Calculated properties

Q: What does rVV10 give for V₂CAs₂ (R3̄m)?
A: The V/N is 15.3 A^3/atom.

Task: estimate the DFT-HSE06 result for a (100) slab of CeSr₂O₄ (Pbam) (9.1-Å-thick slab).
Answer: E_surf 1.13 J/m2

Task: estimate the HSE06+D3(BJ) result for MoVS2Se2 (Pm).
Answer: density of states within about 0.4 eV of the Fermi energy 0.024 states/eV per atom, spin polarization ratio near the Fermi energy 1.20 % and highest spin moment of any atom 1.173 Bohr magnetons

Task: estimate the r2SCAN+D3(BJ) result for SnLa₂O (P4/nmm).
Answer: density of states within about 0.2 eV of the Fermi energy 0.229 states/eV per atom

Q: What does DFT-r2SCAN give for a neutral As monovacancy (V_As) (site 1 of 6) in Ga₈PAs₆Sb (Pm) (32-atom supercell)?
A: The calculated energy gap between occupied and unoccupied states is 0.000 eV.

Task: estimate the HSE06+D3(BJ) result for 4H(b)-TaSe₂.
Answer: density of states within about 0.4 eV of the Fermi energy 0.429 states/eV per atom

Task: estimate the MS-PBEl result for Sc8Si4CN (Cmmm) (remark: doubtful: it includes the strain energy of another functional's geometry).
Answer: formation energy from the elements -0.83 eV per atom

Task: estimate the r2SCAN+D3(BJ) result for ordered GaTe₀.₂₅S₀.₇₅ (Cm).
Answer: V/N 24.1 A^3/atom

Task: estimate the DFT-PBEsol result for a (010) slab of RhSbO₄ (P2₁/c) (4.6-Å-thick slab).
Answer: IP 7.01 eV

Q: What does DFT-HSE06 give for a (001) slab of RuNb₃ (Cmcm) (4.5-Å-thick slab)?
A: The calculated band gap is 0.00 eV.

Task: estimate the DFT-PBEsol result for RbKMn2F6 (I-42m) (remark: not the ground state).
Answer: ρ_calc 3.897 g/cm³, average nearest-neighbor distance 2.269 Å, a-axis length 5.943 Å, cell length c 8.408 Å, mean interatomic distance between potassium and its 12 nearest neighbouring atoms 2.972 Å and mean interatomic distance between rubidium and its 12 nearest neighbouring atoms 2.972 Å

Task: estimate the MACE-MPA-0 (machine-learned potential) result for IrCo3Si2 (Pmc21).
Answer: polycrystalline shear modulus in the Voigt-Reuss-Hill approximation 74.01 GPa, Hill Young's modulus E_H 201.1 GPa, Hill-averaged Poisson ratio 0.358, v_L (polycrystal) 5.758 km/s, transverse sound velocity v_t of the polycrystalline aggregate 2.705 km/s and θ_D from elastic constants 400.1 K

Task: estimate the DFT-r2SCAN result for a S substitutional on Se (S_Se) in Pt₂RbSe₃ (R3̄m) (1/12 substitution).
Answer: substitution energy -0.11 eV

Task: estimate the v2-sregTM result for Pt₃Mg₂Si (R3̄m).
Answer: density of states within about 0.4 eV of the Fermi energy 0.262 states/eV per atom

Task: estimate the DFT-r2SCAN result for a (100) slab of SnAg₂LaGe (I4mm) (4.4-Å-thick slab).
Answer: density of states within about 0.2 eV of the Fermi energy 0.314 states/eV per atom

Task: estimate the MS-PBEl result for a neutral Ir monovacancy (V_Ir) (site 1 of 2) in PdIr₄Y₅ (P4/mmm) (40-atom host supercell, chemical potentials taken from the elemental phases) (remark: doubtful: it includes the strain energy of another functional's geometry).
Answer: formation enthalpy 1.00 eV

Q: What does DFT-r2SCAN give for Se substituting for N in Zr3TiN (R-3m) (1 in 7)?
A: The a-axis length is 6.451 Å, the cell length c is 7.909 Å, the mean dopant–neighbour distance over the 6 closest atoms is 2.521 Å and the relative variation of the volume per atom is 4.526 %.

Q: What does DFT-r2SCAN give for a (010) slab of HfLa₂CaO₆ (P2₁/c) (6.0-Å-thick slab)?
A: The IP is 5.30 eV.

Q: What does PBEsol+D3 give for a (112̄0) slab of LuCa₂SbO₆ (R3̄) (11.4-Å-thick slab)?
A: The calculated smallest valence-to-conduction band gap at the same k-point is 2.415 eV.

Q: What does DFT-r2SCAN give for a neutral Ga-on-Pd antisite in MgRhPdGa (F-43m) (32-atom cell)?
A: The mean outward relaxation of the nearest neighbours around the defect is 0.048 Å and the maximum host-atom displacement is 0.048 Å.

Q: What does DFT (LDA) give for a (100) slab of Zn₂Ge₃O₈ (C2/m) (14.4-Å-thick slab)?
A: The IP is 6.67 eV.

Task: estimate the optB88-vdW result for a (112̄0) slab of PtIrBa₆ (R3̄) (11.4-Å-thick slab).
Answer: density of states within about 0.2 eV of the Fermi energy 0.906 states/eV per atom

Q: What does DFT-PBEsol give for Ti4TaAl5 (P4/mmm)?
A: The lowest zone-center optical phonon frequency (negative if imaginary) is 68.40 cm⁻¹.

Q: What does DFT-r2SCAN give for a Tl substitutional on Hg (Tl_Hg) in hexagonal HgO (1/12 substitution)?
A: The calculated largest E_g near the Fermi energy is 0.882 eV and the calculated energy gap between occupied and unoccupied states is 0.000 eV.
In the lab, undoped HgO (Pnma) shows a band gap of 2.2 eV (at an unstated temperature).